DFT results

B3LYP run on chalcopyrite CuAlSe2 [I-42d] finished: net spin moment = 0.0 μB per atom
DFT (PBEsol) run on BiLaSe [P4/nmm], temperature: 300, grain: 20 finished: 4ph share of the total scattering rate of heat-carrying phonons in a PBEsol phonon BTE calculation at room temperature = 11.5 %, thermal-conductivity-weighted median phonon mean free path Λ50 at room temperature (Boltzmann transport, PBEsol) = 18.5 nm
r2SCAN meta-GGA run on Mn2TaB4 [Immm] finished: bulk modulus B = 263 GPa
PET-OMat, anharmonic (SCPH), on a structure that the potential relaxed and DFT didn't run on Al5FeTc4 [Pmmm], temperature: 600 finished: MLIP-based SCPH anharmonicity σ at T = 600 K excluding zero-point fluctuations = 0.63
r2SCAN meta-GGA run on Hf3Tc2Tl [P4/mmm] finished: mass per unit volume = 13.68 g/cm^3, energy relative to competing phases = -38 meV/atom, DOS(EF) = 0.45 per eV per atom
r2SCAN meta-GGA run on HfBeTe [Cmcm] finished: formation energy from the elements = -0.7 eV per atom
r²SCAN+rVV10 run on Mg7Au2In [I4/mmm], (105) surface finished: work function = 3.7 eV
r²SCAN+rVV10 run on (211) CuCs2O2 surface [I4/mmm] finished: surface energy σ = 0.3 J m⁻²
r²SCAN+rVV10 run on (110) ordered AlSb0.5As0.5 surface [I-42d] finished: ionization potential (IP) = 5.3 eV
DFT (PBEsol) run on HgCd3S4 [Pmn21], temperature: 300 finished: κL in the highest-conductivity direction (BTE, PBEsol, 300 K) = 2.62 W/m·K, average lattice thermal conductivity of the isotopically pure crystal at room temperature (BTE, PBEsol) = 2.50 W/m·K, 4ph share of the total scattering rate of heat-carrying phonons in a PBEsol phonon BTE calculation at room temperature = 32.2 %, thermal-conductivity-weighted median phonon mean free path Λ50 at room temperature (Boltzmann transport, PBEsol) = 43.1 nm, κL along a at room temperature (PBEsol, phonon BTE) = 2.44 W/m·K, κph,b (300 K, PBEsol BTE) = 2.33 W/m·K
r²SCAN+rVV10, without spin-orbit coupling, over all directions run on TiSn2O4 [P42/mbc] finished: effective mass of electrons = 2.03 mₑ
r2SCAN meta-GGA run on FeCaO4 [I41/a] finished: Λ50 at room temperature (phonon BTE, r2SCAN) = 8.0 nm, proportion of heat-carrying phonon scattering due to four-phonon interactions in an r2SCAN BTE calculation at room temperature = 9.4 %
r2SCAN meta-GGA run on antiperovskite Na3OI finished: net spin moment = 0.0 μB per atom
r2SCAN meta-GGA run on BiPt4La6 [Cmcm] finished: formation energy from the elements = -1.2 eV per atom
DFT (PBEsol) run on kagome Fe3Sn2 [R-3m] finished: mean spin polarisation of the phonon-limited current = 56 %, largest phonon-limited transport spin polarisation along any direction = 76 %, magnitude of the mean spin polarization P of the phonon-limited conductivity = 56 %, ρph(300 K) along the most conductive axis = 46.35 μΩ cm
r2SCAN meta-GGA run on Pt3Te2 [Cmcm] finished: net spin moment = 0.0 μB per atom
r2SCAN meta-GGA run on CoY3 [Pnma] finished: formation energy from the elements = 0.0 eV per atom
optB86b-vdW run on RbSr(CO3)F [P-6m2] finished: cell volume per atom = 17 Å3/atom; vs lab value: volume = 16.65 Å³/atom (293 K, diffraction)
r2SCAN meta-GGA run on Rh3Y2La2 [C2/m] finished: net spin moment = 0.0 μB per atom
HSE06+D3 run on Sb2O3 [P212121] finished: formation energy from the elements = -1.3 eV per atom; vs lab value: Sb4O6 (solid I): formation enthalpy = -1417.1 kJ/mol, or -1.4687 eV/atom (298 K)
r2SCAN meta-GGA run on ordered Hg0.2Cd0.8O [I4/m] finished: bulk modulus B = 146 GPa
r2SCAN meta-GGA run on ordered W0.25Mo0.75 [Ibam] finished: net spin moment = 0.0 μB per atom
r²SCAN+rVV10 run on Ga2CaGe2O8 [P-1] finished: bulk modulus B = 71 GPa
r2SCAN meta-GGA run on Cd3BeO4 [I-42m] finished: lattice thermal conductivity along the a axis at room temperature from the Boltzmann transport equation with r2SCAN = 7.08 W/m·K, lattice thermal cond. κ_latt ∥ b (T = 300 K, r2SCAN, Boltzmann eq.) = 7.08 W/m·K, c-axis phonon thermal conductivity κph at room temperature (Boltzmann transport equation, r²SCAN meta-GGA) = 5.23 W/m·K, Λ50 at room temperature (phonon BTE, r2SCAN) = 41.0 nm, isotope-pure κph at room temperature, averaged over directions (BTE, r2SCAN) = 6.57 W/m·K, proportion of heat-carrying phonon scattering due to four-phonon interactions in an r2SCAN BTE calculation at room temperature = 9.7 %
r2SCAN meta-GGA run on (100) CsCl-type ZnRh surface finished: surface energy σ = 2.1 J m⁻²
r2SCAN meta-GGA run on TbCsSe4 [P4/nbm] (remark: 4f moments left out) finished: net spin moment = 0.0 μB per atom
r²SCAN+U run on sodium vanadium jarosite (NaV3S2O14H6) (remark: the magnetic order is undecided) finished: net spin moment = 0.2 μB per atom
r²SCAN+rVV10 run on (100) Bi8Pd3Co surface [P2/m], spin-unpolarized finished: surface energy σ = 0.9 J m⁻²
r2SCAN meta-GGA run on Ga7Ni2Y3 [Cmmm] finished: line resistivity at 8 nm linewidth and 300 K (square cross-section, r2SCAN with any spin-orbit coupling correction) = 33.3 μΩ cm, Drude relaxation time at room temperature (r2SCAN, with any spin-orbit correction) = 8.4 fs, r2SCAN Ziman electron-phonon resistivity at 77 K, SOC-corrected where applicable = 5.82 μΩ cm, r²SCAN intraband plasma frequency with spin-orbit coupling correction, if any = 4.25 eV, temperature coefficient of resistivity (TCR) due to electron-phonon scattering at room temperature = 0.353 % per K, resistivity along the most resistive direction divided by that along the least resistive (r²SCAN, any spin-orbit correction included) = 3.49
r²SCAN+rVV10 run on ilmenite-type MnZnO3 finished: formation energy from the elements = -1.9 eV per atom
Boltzmann equation in the hybrid HSE06 run on Al2SiTe [I-42d] finished: relative coherence contribution to the lattice thermal conductivity at room temperature (BTE, HSE06) = 0.67 %, lattice thermal conductivity anisotropy ratio κ_max/κ_min at room temperature (BTE, HSE06) = 1.10, HSE06 Boltzmann-transport lattice thermal conductivity κl along the poorest-conducting direction at room temperature = 15.06 W/m·K, average phonon linewidth as a percentage of frequency at room temperature from a BTE calculation at the HSE06 level = 0.67 %, mean phonon thermal conductivity at room temperature from Boltzmann transport with the HSE06 hybrid functional = 16.02 W/m·K, orientation-averaged phonon thermal conductivity at room temperature for a crystallite size of 20 nm, calculated with the HSE06 hybrid functional = 2.85 W/m·K
r²SCANh run on Ba2Nb2O7 [Cmcm] finished: formation energy from the elements = -3.2 eV per atom